First-principles data

β-Si3N4(0001) substrate with reactive-site densities of 6.0 NH2/nm² and 6.0 NH/nm², reaction Hf-N-H* + TaCl5 → Hf-N-TaCl4* + HCl (next cycle's ligand exchange; following N-H* + HfCl4 → N-HfCl3* + HCl and then N-HfCl3* + NH3 → N-HfCl2(NH2)* + HCl and then N-HfCl2(NH2)* + NH3 → N-HfCl(NH2)2* + HCl and then N-HfCl(NH2)2* + NH3 → N-Hf(NH2)3* + HCl; the grafted Hf is bonded to one N and two NH2 of the surface), 1.50 nm² cell by HSE06-D3(BJ)//r2SCAN+rVV10 (remark: r2SCAN+rVV10 missed its lab check on barriers; a higher saddle may lie on the way) → ΔE‡ measured from the infinitely separated reactants -2.12 eV, backward barrier from the adsorbed products 0.69 eV
substitutional P on a threefold-coordinated Si site with three C neighbors near the 4H-SiC/SiO2 interface (polar faces), 0.8 Å into the 4H-SiC from interface 1, the Si face, (0001), of 4H-SiC against SiO2 by HISS (remark: one site in one model; shallow levels aren't counted) → favored charge state with the Fermi energy at the 4H-SiC VBM 2 e, equilibrium defect charge with E_F aligned to the bottom of the conduction band of 4H-SiC 0.00 e
bare monoclinic HfO2(001), C atom (in C2H6Al; bonded to 3 H and Al) of reacted AlMe3 (split into C2H6Al (on Hf and O) and CH3 (on Hf)), coverage 0.95 per nm² by HSE06 ΔSCF on r2SCAN+rVV10 geometries (remark: not checked against measurements; the surface is metastable, as it has a lower form; other products may be lower) → C 1s BE shift from the vapor-phase AlMe3 value for C with bonds to 3 H and Al -0.50 eV
amorphous InGaZnO_x (In/Ga/Zn molar ratio 2/3/1), O atom (neighbours Ga at 1.84 Å (which has 4 O), Ga at 1.86 Å (5 O), Zn at 1.92 Å (5 O)), defect-free, quenched sample 2 by HSE06 ΔSCF on r2SCAN geometries (remark: not checked against measurements; a learned potential made the glass) → O 1s core-level binding energy shift relative to the O average in the defect-free film -0.12 eV
InGaZnO4 in a low-density amorphous state at 5.53 g/cm³, O atom (bonded to 1 In and 2 Zn; 3.62 Å from the defect) at interstitial H (charge +1; as a hydroxyl; nearest metals Zn at 2.4 Å, Zn at 2.5 Å, Zn at 2.7 Å, In at 3.1 Å and Ga at 3.4 Å) by LAK on r2SCAN geometries (remark: such values missed their lab check; a learned potential made the glass; includes a lasting rearrangement of the glass) → ¹⁷O quadrupole coupling C_Q (eQV_zz/h) 5.08 MHz
gas-phase silylation Pt(acac)2 + SiH4 → Pt(SiH3)(acac) + Hacac, Hacac: acetylacetone (enol), acac: acetylacetonate by ωB97M-V//ωB97X-D3(BJ) (remark: not checked against measurements; a far lower saddle may exist) → enthalpy of the singlet transition state for step 1 of 2 relative to the separated reactants at 298 K 109.4 kJ mol⁻¹
CoCl2(10-14) with a single extra CoCl2 formula unit, added Co atom (originally bonded to 4 Cl) carrying 1 Me2amd (the surface has 1 Cl fewer; Me2amd = N,N'-dimethylacetamidinate), 1.49 nm² cell by r2SCAN+rVV10 (remark: another spin state is close in energy) → q_Bader(Co) 1.16 e, total Bader charge of the ligands -0.40 e, outward displacement of the Co atom 0.44 angstrom, shortest Co–surface bond length 2.21 angstrom, number of unbroken bonds between the Co atom and the surface 2
amorphous In-Ga-Zn oxide (In:Ga:Zn = 1:3:2), O atom (bonded to 1 In, 1 Ga and 1 Zn; 4.00 Å from the defect) at interstitial H (charge -1; as a hydroxyl; nearest metals Zn at 2.6 Å, Ga at 2.6 Å, Ga at 2.7 Å, In at 3.3 Å and In at 3.3 Å) by HSE06 on r2SCAN geometries (remark: such values missed their lab check; a learned potential made the glass; metals trap two of the electrons, and in HSE06 such forms are almost never as stable as charge +1) → ¹⁷O quadrupole coupling C_Q (eQV_zz/h) 4.88 MHz
bond scission of adsorbed AlHCl2 that gives AlCl2* and H* on ruthenium (0001) by rev-vdW-DF2 (remark: this method puts whole depositions too far uphill) → ΔE_rxn (species adsorbed separately) 0.03 eV
LaF3 (0001), reaction La(OCH3)2* + F* + Si(CH3)3(OCH3)(g) → La(OCH3)3* + SiF(CH3)3(g) at a top La atom (originally bonded to 9 F), 1.33 nm² cell by HSE06-D3(BJ)//r2SCAN+rVV10 (remark: not checked against measurements) → reaction energy for uptake of the ligand 0.07 eV
cubic scandium(III) oxide, Hf replacing Sc, on the 24d site with 6 O neighbours at a mean 2.12 Å, in the growth that favours it most, with chemical potentials relative to the elements of -0.06 eV for Hf and -1.15 eV for Sc by r2SCAN with HSE06 band edges (remark: not checked against measurements) → defect formation energy at the valence band maximum (q = +1) -4.51 eV, midgap formation energy -1.66 eV
the third transition state in the aqueous cleavage of the Ge-Sn bond of GeH2(OH)-SnH3 (a cluster model of GeSn) by HF, 3 further explicit waters, etchant at 1 mol/L, associative path; at this point: H transfer by B3LYP-D4/C-PCM → Ge–Sn distance to the leaving group 4.651 angstrom, magnitude of the imaginary wavenumber 1289 cm-1
isolated system of one neutral cobalt atom and one neutral lutetium atom, lowest electronic state found, relative to the separate atoms by scalar-relativistic MP2 (remark: not checked against measurements; far from CCSD(T), as second order isn't enough) → interatomic potential energy U(r) at r = 1.6 Å -3.289 eV, interatomic potential energy U(r) at r = 1.8 Å -5.856 eV, interatomic potential energy U(r) at r = 2 Å -5.779 eV
isolated system of one neutral sodium atom and one neutral aluminum atom, lowest electronic state found, positive if the Al end is positive by scalar-relativistic r2SCAN → dipole moment function μ(R) at R = 2.4 Å -4.11 D, dipole moment function μ(R) at R = 2.6 Å -4.49 D
LaNi2Si (space group R-3m) by r2SCAN → a-axis lattice constant 3.9846 angstrom, cell parameter along the c axis 15.1535 angstrom; vs lab value: a = 4.026, c = 15.066 Å (SrCu2Ga type, rhombohedral, single crystal, 300 K, hexagonal setting, single-crystal XRD)
CH3CH2CH2C(ads) on the mixed Sc–Si termination of ScSi(010) (unit cell edges c < a < b) by rev-vdW-DF2 (remark: the program warned about an electronic state) → minimum adsorbate–surface C–Si distance 2.00 angstrom, minimum adsorbate–surface C–Sc distance 2.22 angstrom, minimum adsorbate–surface H–Sc distance 2.24 angstrom, maximum C-C bond length within the adsorbate 1.54 angstrom, intramolecular C–H bond length of the adsorbed species 1.15 angstrom